Relaxed structures from a DFT study of interstitial Ag in LiTaO3 (R3c)

They can include metastable forms and reference structures, such as a clean host or a free molecule. Learned potentials proposed many of the starting structures, and made any amorphous part.

A periodic cell (AgLi16O48Ta16, charge +3, net moment 2 μB), relaxed in DD-RSH-CAM with forces of up to 0.12 eV/Å left:
81
Lattice="5.1374 -8.8982 0 -5.1374 -8.8982 0 -5.1374 -2.9661 -9.201" pbc="T T T"
Li -0.011 -11.897 -9.129
Li -5.14 -11.886 -8.732
Ta -7.703 -10.438 -8.486
Ta -2.609 -10.423 -8.483
Ta -5.165 -5.982 -8.507
Ta -5.156 -14.864 -8.389
O -1.991 -8.887 -7.55
O -4.192 -19.58 -7.543
O -4.157 -16.179 -7.522
O -6.806 -15.079 -7.543
O -1.662 -15.104 -7.547
O -4.542 -13.34 -7.484
O -6.681 -11.717 -7.503
O -1.573 -11.713 -7.547
O -4.216 -10.672 -7.479
O -7.097 -8.894 -7.545
O -4.161 -7.274 -7.526
O -4.552 -4.456 -7.538
Li -5.163 -17.885 -7.112
Li -5.16 -8.956 -6.996
Li -2.566 -13.371 -6.931
Li -2.604 -4.467 -6.918
Ta -2.549 -16.358 -6.228
Ta -0.014 -11.947 -6.213
Ta -2.654 -7.447 -6.231
Ta -5.151 -11.885 -6.104
O -3.58 -17.658 -5.256
O -0.651 -10.381 -5.273
O -0.971 -7.635 -5.27
O -3.197 -14.849 -5.235
O -6.162 -13.207 -5.19
O -1.047 -13.206 -5.236
O -3.538 -12.135 -5.179
O -5.801 -10.368 -5.182
O -3.6 -8.753 -5.22
O -6.083 -7.673 -5.225
O -3.199 -5.929 -5.235
O -3.541 -3.25 -5.225
Li -2.568 -10.469 -4.625
Li 2.503 -10.442 -4.642
Li -0.017 -5.954 -4.582
Li -5.134 -5.924 -4.623
Ta -0.065 -8.89 -4.12
Ta -2.592 -13.468 -3.923
Ta -5.16 -8.911 -3.949
Ta -2.554 -4.495 -3.915
O 0.912 -13.655 -2.954
O -2.006 -11.869 -2.952
O -1.638 -18.021 -2.906
O -1.561 -14.693 -2.914
O -4.215 -13.668 -2.936
O -4.155 -10.227 -2.936
O 0.984 -10.156 -2.929
O -1.584 -9.193 -2.918
O 0.54 -7.472 -2.913
O -4.513 -7.418 -2.923
O -1.587 -5.777 -2.907
O -2.017 -2.944 -2.923
Li -2.544 -7.452 -2.353
Li 2.497 -7.412 -2.342
Li -0.024 -3.066 -2.343
Ag -0.011 -11.893 -2.135
Ta 0.005 -14.989 -1.606
Ta -2.701 -10.389 -1.646
Ta 2.636 -10.343 -1.635
Li -0.018 -8.887 -1.599
Ta -0.016 -5.975 -1.594
O -0.62 -13.329 -0.655
O 1.527 -11.714 -0.65
O -0.91 -10.586 -0.671
O -1.036 -16.182 -0.609
O -3.602 -11.712 -0.634
O -3.196 -8.899 -0.629
O 1.832 -8.907 -0.636
O -0.977 -7.356 -0.635
O -3.521 -6.22 -0.62
O 1.607 -6.22 -0.633
O -0.63 -4.446 -0.638
O -0.965 -1.732 -0.611
Li -2.583 -4.515 -0.061
Li 2.538 -4.5 -0.078

A periodic cell (AgLi16O48Ta16, charge +2, net moment 1 μB), relaxed in DD-RSH-CAM with forces of up to 0.13 eV/Å left:
81
Lattice="5.1374 -8.8982 0 -5.1374 -8.8982 0 -5.1374 -2.9661 -9.201" pbc="T T T"
Li -0.02 -11.894 -9.157
Li -5.176 -11.906 -8.725
Ta -5.177 -14.842 -8.46
Ta -7.714 -10.43 -8.483
Ta -2.613 -10.438 -8.49
Ta -5.157 -5.978 -8.511
O -4.137 -16.134 -7.554
O -6.804 -15.11 -7.563
O -1.988 -8.905 -7.552
O -4.2 -19.566 -7.528
O -1.649 -15.087 -7.542
O -4.549 -13.341 -7.493
O -6.702 -11.701 -7.482
O -1.579 -11.723 -7.538
O -4.223 -10.676 -7.49
O -7.099 -8.887 -7.545
O -4.165 -7.285 -7.536
O -4.546 -4.452 -7.536
Li -5.147 -17.839 -7.127
Li -2.594 -13.372 -6.926
Li -5.169 -8.965 -6.95
Li -2.586 -4.493 -6.93
Ta -2.545 -16.344 -6.234
Ta -0.014 -11.941 -6.209
Ta -2.649 -7.46 -6.246
Ta -5.154 -11.9 -6.108
O -3.596 -17.642 -5.28
O -0.654 -10.385 -5.252
O -0.969 -7.63 -5.279
O -3.185 -5.93 -5.279
O -3.192 -14.837 -5.232
O -6.153 -13.229 -5.204
O -1.031 -13.203 -5.218
O -3.53 -12.138 -5.192
O -5.795 -10.385 -5.183
O -3.599 -8.755 -5.222
O -6.091 -7.684 -5.228
O -3.549 -3.25 -5.207
Li -2.586 -10.469 -4.584
Li 2.515 -10.43 -4.629
Li -5.117 -5.957 -4.6
Li -0.008 -5.953 -4.593
Ta -0.062 -8.877 -4.117
Ta -2.59 -13.45 -3.916
Ta -5.144 -8.934 -3.912
Ta -2.561 -4.524 -3.915
O 0.983 -13.828 -2.984
O -2.021 -11.841 -2.966
O -1.643 -18.043 -2.914
O -1.565 -14.684 -2.909
O -4.207 -13.649 -2.925
O -4.136 -10.225 -2.922
O 1.003 -10.102 -2.949
O -1.57 -9.176 -2.896
O -4.539 -7.46 -2.892
O 0.554 -7.455 -2.917
O -1.55 -5.796 -2.922
O -2.026 -2.962 -2.924
Ag 0.013 -11.887 -2.312
Li -2.576 -7.443 -2.34
Li 2.518 -7.429 -2.345
Li -0.005 -3.037 -2.341
Ta -0.012 -14.955 -1.581
Ta -2.635 -10.375 -1.578
Ta 2.621 -10.368 -1.629
Li -0.016 -8.898 -1.587
Ta -0.016 -5.973 -1.594
O -0.621 -13.346 -0.652
O 1.502 -11.698 -0.699
O -1.046 -16.204 -0.614
O -3.597 -11.71 -0.627
O -3.233 -8.869 -0.628
O 1.828 -8.914 -0.634
O -0.982 -7.345 -0.629
O -3.528 -6.209 -0.601
O 1.608 -6.221 -0.63
O -0.635 -4.443 -0.638
O -0.962 -1.734 -0.615
O -0.99 -10.5 -0.541
Li -2.578 -13.407 -0.067
Li -2.608 -4.49 -0.056

A periodic cell (AgLi16O48Ta16, charge +1), relaxed in DD-RSH-CAM with forces of up to 0.13 eV/Å left:
81
Lattice="5.1374 -8.8982 0 -5.1374 -8.8982 0 -5.1374 -2.9661 -9.201" pbc="T T T"
Li -5.147 -11.898 -8.746
Ta -5.129 -14.858 -8.539
Ta -7.696 -10.435 -8.517
Ta -2.579 -10.44 -8.515
Ta -5.129 -5.974 -8.54
O -4.101 -16.135 -7.571
O -6.766 -15.114 -7.594
O -1.613 -15.079 -7.55
O -7.069 -8.893 -7.573
O -1.959 -8.914 -7.562
O -4.135 -7.277 -7.555
O -4.174 -19.567 -7.548
O -4.553 -13.34 -7.52
O -6.687 -11.708 -7.508
O -1.559 -11.728 -7.549
O -4.195 -10.671 -7.513
O -4.516 -4.456 -7.546
Li -5.118 -17.825 -7.118
Li -2.6 -13.374 -6.951
Li -7.688 -13.414 -6.948
Li -5.132 -8.959 -6.905
Ta -2.525 -16.339 -6.267
Ta -2.599 -7.456 -6.266
Ta 0.01 -11.944 -6.241
Ta -5.135 -11.907 -6.141
O -3.568 -17.651 -5.325
O -3.187 -14.848 -5.254
O -0.622 -10.39 -5.269
O -6.071 -7.678 -5.252
O -0.929 -7.632 -5.296
O -3.152 -5.921 -5.3
O -6.126 -13.228 -5.212
O -1.005 -13.197 -5.223
O -3.507 -12.154 -5.247
O -5.763 -10.387 -5.21
O -3.564 -8.74 -5.248
O -3.527 -3.244 -5.222
Li -2.59 -10.452 -4.611
Li -5.088 -5.982 -4.604
Li 0.014 -5.962 -4.605
Li -2.568 -1.512 -4.622
Ta 0 -8.886 -4.124
Ta -2.59 -13.454 -3.931
Ta -5.132 -8.924 -3.9
Ta -2.528 -4.527 -3.929
O 1.019 -13.845 -2.991
O -4.219 -13.669 -2.96
O -2.178 -11.859 -2.969
O 1.115 -9.999 -2.965
O -1.586 -18.041 -2.905
O -1.558 -14.682 -2.917
O -4.122 -10.196 -2.92
O -1.526 -9.192 -2.924
O -4.514 -7.446 -2.912
O 0.569 -7.436 -2.94
O -1.545 -5.803 -2.931
O -1.991 -2.971 -2.932
Ag 0.015 -11.901 -2.809
Li -5.115 -11.91 -2.357
Li -2.575 -7.46 -2.358
Li 2.556 -7.465 -2.348
Ta -0.002 -14.91 -1.58
Ta -2.578 -10.408 -1.61
Ta 2.602 -10.421 -1.612
Li 0.01 -8.932 -1.602
Ta 0.009 -5.974 -1.614
O -3.189 -8.883 -0.652
O -1.016 -16.206 -0.633
O -0.594 -13.382 -0.612
O -3.559 -11.706 -0.621
O 1.599 -11.683 -0.606
O -0.919 -10.534 -0.618
O 1.862 -8.906 -0.638
O -0.946 -7.359 -0.647
O -3.503 -6.213 -0.619
O 1.63 -6.209 -0.644
O -0.615 -4.448 -0.65
O -0.918 -1.73 -0.642
Li -2.54 -13.399 -0.037
Li -5.123 -8.935 -0.036
Li -2.584 -4.485 -0.045

A periodic cell (AgLi16O48Ta16, net moment 1 μB), relaxed in DD-RSH-CAM with forces of up to 0.10 eV/Å left:
81
Lattice="5.1374 -8.8982 0 -5.1374 -8.8982 0 -5.1374 -2.9661 -9.201" pbc="T T T"
Li -5.166 -11.922 -8.745
Ta -5.118 -5.992 -8.568
Ta -5.133 -14.851 -8.541
Ta -7.686 -10.453 -8.548
Ta -2.586 -10.44 -8.516
O -4.18 -19.567 -7.552
O -4.108 -16.14 -7.576
O -6.763 -15.11 -7.589
O -1.623 -15.08 -7.556
O -7.085 -8.899 -7.56
O -1.953 -8.915 -7.558
O -4.125 -7.292 -7.555
O -4.545 -13.339 -7.52
O -6.685 -11.721 -7.506
O -1.57 -11.724 -7.545
O -4.201 -10.668 -7.515
O -4.547 -4.481 -7.51
Li -5.096 -17.828 -7.128
Li -7.704 -13.419 -6.958
Li -2.592 -13.387 -6.941
Li -5.155 -8.958 -6.924
Ta -2.511 -16.339 -6.296
Ta 0.031 -11.935 -6.271
Ta -2.604 -7.462 -6.267
Ta -5.14 -11.905 -6.144
O -3.559 -17.63 -5.298
O -3.188 -14.842 -5.263
O -0.623 -10.377 -5.263
O -6.054 -7.679 -5.257
O -0.934 -7.621 -5.291
O -3.156 -5.924 -5.298
O -6.123 -13.231 -5.208
O -1.01 -13.167 -5.186
O -3.513 -12.146 -5.249
O -5.764 -10.384 -5.213
O -3.555 -8.747 -5.241
O -3.513 -3.244 -5.225
Li -5.107 -14.86 -4.596
Li -2.581 -10.471 -4.607
Li -7.712 -10.4 -4.626
Li -5.099 -5.965 -4.61
Ta -0.001 -8.898 -4.145
Ta -2.57 -13.471 -3.963
Ta -5.137 -8.914 -3.905
Ta -2.535 -4.528 -3.933
O 1.012 -13.836 -2.992
O -4.234 -13.665 -2.961
O 1.115 -10.004 -2.955
O -1.588 -18.038 -2.911
O -1.553 -14.697 -2.915
O -2.223 -11.863 -2.942
O -4.13 -10.186 -2.916
O -1.538 -9.185 -2.909
O -4.509 -7.442 -2.911
O 0.562 -7.436 -2.917
O -1.558 -5.803 -2.929
O -1.993 -2.968 -2.937
Ag -0.015 -11.896 -2.823
Li -5.094 -11.918 -2.353
Li 2.547 -7.47 -2.358
Li -2.568 -7.464 -2.336
Ta -0.007 -14.909 -1.583
Ta -2.559 -10.407 -1.639
Ta 2.599 -10.426 -1.616
Li 0.007 -8.915 -1.608
Ta 0.033 -5.971 -1.646
O -1.011 -16.209 -0.63
O -0.602 -13.379 -0.613
O -3.55 -11.684 -0.586
O 1.603 -11.688 -0.607
O -0.903 -10.531 -0.608
O -3.194 -8.878 -0.646
O 1.868 -8.906 -0.638
O -0.951 -7.354 -0.629
O -3.506 -6.202 -0.625
O 1.642 -6.209 -0.639
O -0.615 -4.451 -0.646
O -0.918 -1.726 -0.649
Li -2.546 -13.389 -0.045
Li -5.104 -8.945 -0.044
Li -2.575 -4.498 -0.026
